First-principles data

Lu4O4Se3 [#38] / r2SCAN / calculated minimum direct energy gap 1.32 eV
V4SnC2S [#187] / r2SCAN / G-modulus 92.7 GPa / elastic modulus 234 GPa / lateral contraction ratio ν 0.26 / ρ_calc 6.34 g/cm³ / inverse volume compressibility 163 GPa / universal anisotropy factor A_U 0.05
C20H13I [#148] / r2SCAN+rVV10 / ab-plane hole mass 3.3 m0
C16H15NO5S [#2] / r2SCAN+rVV10 / distance between the nearest hydrogen and nitrogen atoms 1.03 Å / distance between the nearest carbon and hydrogen atoms 1.08 Å / distance between the nearest carbon and oxygen atoms 1.22 Å / nearest-neighbour spacing d(C–C) 1.38 Å / distance between the nearest carbon and nitrogen atoms 1.40 Å / distance between the nearest oxygen and sulfur atoms 1.44 Å
CsNa2TiCl6 [P1] / r2SCAN+U+rVV10 / electron density-of-states effective mass 6.4 m0 / effective DOS N_c (T = 300 K) 4.1e+20 cm⁻³ / energy distance to the next-lowest conduction band with the same spin orientation 0.05 eV / energy separation to the opposite-spin conduction band minimum 0.67 eV / hole eff. mass 13 m0 / density of states effective mass of holes 8.2 m0
NaAu(SO4)2 [#14] / r2SCAN / atomic volume 13.7 Å³ per atom [expt.: volume = 13.67 Å³/atom (diffraction)]
Pd5SnSb [#123] / r2SCAN / electron occupation of the 4d subshell per palladium atom 9.4 / band center ε_4d − E_F of occupied Pd states -3.34 eV / electron occupation of the 5s subshell per tin atom 1.4 / band center ε_5s − E_F of occupied Sn states -8.17 eV / electron occupation of the 5p subshell per tin atom 2.5 / band center ε_5p − E_F of occupied Sn states -4.35 eV
La4AuIn [P21/m] / r2SCAN / average QTAIM charge of La 0.93 e / average QTAIM charge of Au -1.97 e / average QTAIM charge of In -1.75 e
Mg2HfAu3 [P4/mmm] / r2SCAN / N(E_F) with SOC 0.42 per eV per atom
Na2Cu(OH)4 (sodium tetrahydroxocuprate) [#33] / r2SCAN+U / atomic volume 9.0 Å³ per atom [expt.: volume = 9.28 Å³/atom (diffraction)]
C23H24Cl2CoN5O2P [#1] / r2SCAN+rVV10 / energy offset ΔE to the next same-spin valence band 0.07 eV / energy separation between the spin-up and spin-down valence-band maxima 0.49 eV
Li6WO6 [#148] / r2SCAN / m_n* parallel to the (001) plane 2.6 m0 / m_e* along c 1.5 m0